## BaCaF2Cl2 (space group P4mm), +0.8% uniaxial strain along [001]
PBEsol results
calculated lowest direct bandgap: 4.865 eV

## Na2CO3 (space group C2/m), -0.75% biaxial strain in the (001) plane
PBE results
remark: doubtful
reciprocal of the direction-averaged inverse hole effective mass: 3.014 m_e

## ordered Hf0.25Ti0.75S2 (space group P-4m2)
GFN1-xTB (tight binding) results
elastic modulus C44: 14.44 GPa
VRH Poisson's ratio: 0.357
longitudinal sound speed in the polycrystalline material: 5.335 km/s
transverse sound velocity v_t of the polycrystalline aggregate: 2.517 km/s
θ_D^el: 322.7 K

## Na2O (space group Fm-3m)
PBE results
total (electronic + ionic) dielectric constant: 7.6
measured: static permittivity 15 (at 450 MHz)

## ordered Ge0.75Si0.25O2 (space group R-3), +2.4% biaxial strain in the (0001) plane
PBEsol results
lattice parameter a: 6.695 Å
cell parameter along the c axis: 8.062 Å
calculated density: 5.953 g/cc
mean nearest-neighbour distance: 1.885 Å
smallest first-neighbour distance of oxygen: 1.854 Å
distance from oxygen to the furthest atom in its first coordination sphere: 1.984 Å

## CoNiB (space group Ima2), -0.5% biaxial strain in the (001) plane
PBE results
mean atomic volume: 8.6 Å³ per atom

## InBeN (space group P21/c), on the lattice of LiBeN
vdW-DF2 results
density of electronic states g(E) within roughly 0.4 eV on either side of the Fermi level: 0.133 states/eV per atom

## ordered AlP0.375As0.625 (space group Pm), -2.4% uniaxial strain along [001]
PBEsol results
remark: without LO-TO splitting
highest-frequency Γ mode without LO–TO splitting: 445 1/cm

## Sr2FeO3F (space group P4/nmm), no spin
r²SCAN results
remark: doubtful
density of electronic states g(E) within roughly 0.4 eV on either side of the Fermi level: 0.568 states/eV per atom

## Co4HfZrSi4 (space group C2/m)
PBEsol results
calculated band gap: 0.00 eV

## Cu2WS4, ultrathin sheet, +2% uniaxial strain in its plane, at right angles to a shortest lattice vector
PBEsol results
remark: without LO-TO splitting
highest-frequency Γ mode without LO–TO splitting: 452 1/cm

## WS2, ultrathin sheet, -2% biaxial strain in its plane
SevenNet-0 (machine-learned potential) results
energy difference ΔE with respect to the unstrained lattice: 12.97 meV atom⁻¹
average in-plane stress σ_2D (+ tensile, − compressive): -3.687 N/m

## Ta2O5 (space group Pmmn), -1.5% uniaxial strain along [010]
PBE results
distance from tantalum to the furthest atom in its first coordination sphere: 2.192 Å
average transverse strain: 0.514 %

## Sn3V2O8, ultrathin sheet, +2.4% biaxial strain in its plane
PBEsol results
reciprocal of the direction-averaged inverse hole effective mass: 1.365 m_e

## TiW3Al2C2 (space group P-3m1), P-3m1 order with 0% unlike pairs
PBE results
remark: doubtful: it includes the strain energy of another functional's geometry
energy per atom referenced to the P3m1 atomic arrangement: 49.61 meV atom⁻¹

## ordered Ga0.75Al0.25P (space group Cm), +1% biaxial strain in the (010) plane
GFN1-xTB (tight binding) results
energy difference ΔE with respect to the unstrained lattice: 1.940 meV atom⁻¹
⟨σ_∥⟩ (tension positive): 1.389 GPa

## NbO2 (space group I41/amd), +3% biaxial strain in the (001) plane, other dimensions held
PBEsol results
density of electronic states g(E) within roughly 0.2 eV on either side of the Fermi level: 0.321 states/eV per atom
energy difference ΔE with respect to the unstrained lattice: 42.27 meV atom⁻¹
⟨σ_∥⟩ (tension positive): 18.05 GPa

## NaBH8O7 (space group P-1), +2% biaxial strain in the (001) plane, other dimensions held
PBE+D3(BJ) results
conduction-band effective mass: 2.42 m_e

## InNbO4 (space group Cmmm), on the lattice of BiNbO4
PBEsol results
calculated lowest direct bandgap: 1.550 eV

## TaPtTe4 (space group P2/m)
RPBE results
density of electronic states g(E) within roughly 0.2 eV on either side of the Fermi level: 0.595 states/eV per atom

## Ge2Sb2SeTe4 (space group Cm), -1.5% biaxial strain in the (010) plane
PBEsol results
distance from antimony to the furthest atom in its first coordination sphere: 3.145 Å
strain perpendicular to the (010) plane: 0.133 %

## Co6ZrSiGe5 (space group P-6m2), +1% uniaxial strain along [1-100]
PBEsol results
density of electronic states g(E) within roughly 0.4 eV on either side of the Fermi level: 0.718 states/eV per atom
energy difference ΔE with respect to the unstrained lattice: 1.039 meV atom⁻¹
axial stress under uniaxial loading (tensile positive): 2.794 GPa

## La2BiAlO6 (space group P4/mmm)
PET-OMat-S (machine-learned potential) results
mean atomic volume: 14.5 Å³ per atom

## InAlPSb (space group Pmm2), on the lattice of InGaPSb
SevenNet-l3i5 (machine-learned potential) results
lowest optical-branch frequency at the BZ center (negative for an imaginary mode): 77.02 1/cm

## MgCdSSe (space group P3m1), -2.4% biaxial strain in the (10-10) plane, other dimensions held
PBE results
mean nearest-neighbour distance: 2.510 Å
smallest first-neighbour distance of cadmium: 2.527 Å
distance from cadmium to the furthest atom in its first coordination sphere: 2.603 Å

## K6MnO4 (space group P6_3mc), spins alternating (0001) planes
PBEsol results
highest spin moment of any atom: 3.581 μ_B
energy referenced to the solution from a ferromagnetic initial guess: -2.88 meV per Mn atom

## Zn3SeTe2 (space group P3m1)
HSE06@PBE results
calculated band gap: 1.32 eV

## YScTa2O8 (space group P2), +1.5% biaxial strain in the (001) plane, other dimensions held
GW (G0W0 from PBE) results
calculated lowest direct bandgap: 5.891 eV

## MgO (space group P42/mnm)
PET-OMAD-S (machine-learned potential) results
remark: without LO-TO splitting
highest-frequency Γ mode without LO–TO splitting: 591 1/cm
measured: MgO (rocksalt, Fm-3m): highest zone-centre phonon 396 cm⁻¹ (single crystal, 300 K, infrared spectroscopic ellipsometry)

## GeSb2STe3, ultrathin sheet, -0.8% uniaxial strain along a shortest lattice vector
r²SCAN results
calculated lowest direct bandgap: 0.594 eV

## 2H-WSe2 (space group P63/mmc), +0.8% uniaxial strain along [1-100]
GFN1-xTB (tight binding) results
calculated band gap: 1.35 eV
measured: unstrained WSe2 (2H, P63/mmc): band gap 1.3 eV (time-resolved ARPES)

## ordered AlP0.875As0.125 (space group Pmm2)
PBE results
mean atomic volume: 21.2 Å³ per atom